WC gives Rh2Cu in I4/mcm (+0.5% biaxial strain in the (100) plane) a net spin moment of 0.53 μB/atom.

LDA predicts that TiBaGe in P4/nmm has a near-Fermi-level density of states (DOS, window half-width ≈ 0.2 eV) of 1.434 states/eV per atom.

PBEsol gives Ta2O5 in Cmmm (+3% uniaxial strain along [100]) a V/N of 14.0 Å³/atom. In the lab, unstrained Ta2O5 (Pmmm) shows a volume of 12.73 Å³/atom (diffraction).

r²SCAN gives AlPd2Ti2P in R3m (remark: doubtful) a hole eff. mass (directional harmonic avg.) of 0.857 m_e.

PBEsol predicts that MoWO6 in Amm2 (under biaxial strain of +1% in the (001) plane) has a calculated bandgap of 1.21 eV.

LDA predicts that NbNiSi in F-43m (at 3 GPa) has a V/N of 14.2 Å³/atom.

PBEsol gives Heusler Ni2MnGe in Fm-3m a lowest q = 0 optical phonon frequency ν_opt (minus sign if imaginary) of 138.2 cm-1.

GFN1-xTB (tight binding) predicts that Ti3C2 in R3m (under biaxial strain of +3% in the (0001) plane) has a total energy per atom referenced to zero strain of 23.28 meV atom⁻¹ and a ⟨σ∥⟩ (tension positive) of 9.444 GPa.

MACE-MPA-0 (machine-learned potential) predicts that CdCo in P-6m2 has a shear modulus (VRH average) of 38.14 GPa, an E_VRH of 102.9 GPa, an elastic tensor component C11 of 162.8 GPa, an elastic tensor component C12 of 107.4 GPa, an elastic tensor component C13 of 71.97 GPa and an elastic tensor component C33 of 197.0 GPa.

PBEsol+D3(BJ) gives CdHgSe2 in P3m1 (under 4 GPa pressure) a calculated bandgap of 0.00 eV.

revPBE predicts that Ga2NiRu in P4/mmm ([100], [001] shear strain component = +4.5%) has an electronic density of states at the Fermi level N(EF) of 0.361 states/eV per atom, a ⟨vF⟩ of 5.318 10⁵ m/s, a total energy per atom referenced to zero strain of 6.973 meV atom⁻¹ and a shear stress of 3.428 GPa.

PBEsol gives K2SeOF4 in Cmcm a formation energy of -2.16 eV per atom.